Calculations on InI in Cmcm (on the r2SCAN+D4 structure) with DFT (r2SCAN) (remark: of the electrons alone, at long wavelengths) yield an index of refraction of 2.95 and a birefringence Δn of 0.230.
Calculations on ZnWO4 in P2/c with hybrid DFT (HSE06) (remark: of the electrons alone, at long wavelengths) yield an index of refraction of 2.11 and a birefringence Δn of 0.142. Measurements on it find a refractive index of 2.2.
With PBE+D3, we obtain for monoclinic Li₃BO₃ in P2₁/c, no. 14 a volume of 8.5 Å^3/atom. In experiments on it, the volume is 8.74 Å³/atom (diffraction).
With HSEsol, we obtain for rhombohedral Ni₃S₂ a spin moment of nickel of 0.00 μB.
With BLYP, we obtain for EuZn2P2 in P-3m1 a formation energy per atom of -0.75 eV atom⁻¹.
Calculations on β-PbO₂ with B3LYP yield a volume of 14.4 Å^3/atom. Experimentally, it has a volume of 13.88 Å³/atom (diffraction).
With DFT (PBE), we obtain for rock-salt LiCl in Fm3̄m, no. 225 a C33 of 51.7 GPa, a C44 of 24.9 GPa and a C66 of 24.9 GPa. Experiment gives it a C44 of 24.95 GPa (B1, single crystal, 298 K, adiabatic).
Calculations on tetragonal potassium sodium tin selenide K₃NaSn₃Se₈ in P4/nbm, no. 125 (r2SCAN+rVV10 optimized structure) with an optimally tuned hybrid with spin-orbit coupling yield a calculated direct gap E_g^dir of 3.02 eV.
Calculations on columbite CoNb₂O₆ with B3LYP yield an ε(0) of 25.5. Experiment gives it a static permittivity of 18.4 (298 K, component 11, at 5-500 kHz).
Calculations on monoclinic Rb₃Nb₂AsSe₁₁ in Cc, no. 9 with hybrid DFT (HSE06) yield a volume of 30.9 Å^3/atom. Measurements on it find a volume of 29.12 Å³/atom (diffraction).
Calculations on CsH2PO4 in P21/m with PBE+D3 yield a formation energy per atom of -1.88 eV atom⁻¹. In experiments on it, the formation enthalpy is -374 kcal/mol (298 K).
With r2SCANh, we obtain for half-Heusler GdPdBi a calculated band gap E_g of 0.52 eV. Experimentally, it has a band gap of 0.07 eV (polycrystal, thermal activation of resistivity above room temperature).
With B3LYP, we obtain for rock-salt ZrC in Fm-3m a volume of 13.3 Å^3/atom. Experiment gives it a volume of 12.98 Å³/atom (298 K, diffraction).
Calculations on monoclinic BiVO₂(SeO₃)₂ in P2₁/c, no. 14 with DFT (PBE) (remark: it relaxed far from the starting structure) yield a unit-cell parameter a of 7.107 Å, a unit-cell parameter b of 7.225 Å, a unit-cell parameter c of 28.353 Å and an interaxial angle β of 88.59 deg.
With revPBE, we obtain for orthorhombic Nb-Ni compound NbNi₃ in Pmmn, no. 59 a volume of 12.6 Å^3/atom. In experiments on NbNi3 (Pmmn), the volume is 12.32 Å³/atom (diffraction).
With HSEsol, we obtain for MgCu2-type TmPt₂ a formation energy per atom of -1.24 eV atom⁻¹.